Calculated properties

We ran DFT (r2SCAN) on rhombohedral Nb2V3Mo2 [R-3m, No. 166] and found that its d ln M/d ln V is 7.09 and its B is 186 GPa.

When orthorhombic Sc5Si2Se2 [Cmce, No. 64] is calculated with DFT (r2SCAN), the d ln M/d ln V is 1.93 and the B is 87.2 GPa.

When stibivanite-2O (VSb2O5) is calculated with r2SCAN+U, the d ln M/d ln V is 0.10 and the B is 23.7 GPa.

When cubic ZrFeCoAl [F-43m, No. 216] is calculated with DFT (r2SCAN), the d ln M/d ln V is 2.92 and the B is 117 GPa.

When orthorhombic V6O11 [Cmcm, No. 63] is calculated with r2SCAN+U, the d ln M/d ln V is 0.20 and the B is 173 GPa.

When trigonal CoPtRuO6 [P-31c, No. 163] is calculated with r2SCAN+U, the d ln M/d ln V is 1.32 and the B is 139 GPa.

When cubic AgCr2Se4 [Fd-3m, No. 227] is calculated with DFT (r2SCAN), the d ln M/d ln V is 0.63 and the B is 71.9 GPa.

We ran DFT (r2SCAN) on L12 triiron aluminide and found that its d ln M/d ln V is 0.56 and its B is 171 GPa. Measurements on Fe3Al (Fm-3m) find a bulk modulus of 147 GPa (sound velocities).

When FeCo2Al8 [Immm] is calculated with DFT (r2SCAN), the d ln M/d ln V is 2.27 and the B is 128 GPa.

When cubic NbCoRuZn [F-43m, No. 216] is calculated with DFT (r2SCAN), the d ln M/d ln V is 6.49 and the B is 199 GPa.

We ran DFT (r2SCAN) on perovskite CaRhO3 and found that its d ln M/d ln V is 0.06 and its B is 183 GPa.

When hexagonal MnRhSn [P63/mmc, No. 194] is calculated with DFT (r2SCAN), the d ln M/d ln V is 0.34 and the B is 138 GPa.

When hexagonal EuGaSn [P63/mmc, No. 194] is calculated with DFT (r2SCAN), the d ln M/d ln V is 0.03 and the B is 43.7 GPa.

We ran DFT (r2SCAN) on monoclinic La3FeC4 [C2/m, No. 12] and found that its d ln M/d ln V is 2.32 and its B is 86.3 GPa.

We ran DFT (r2SCAN) on MnGa2 [P4/mmm] and found that its d ln M/d ln V is 1.85 and its B is 81.3 GPa.

We ran DFT (r2SCAN) on cubic Co2Pd [Fd-3m, No. 227] and found that its d ln M/d ln V is 0.42 and its B is 195 GPa.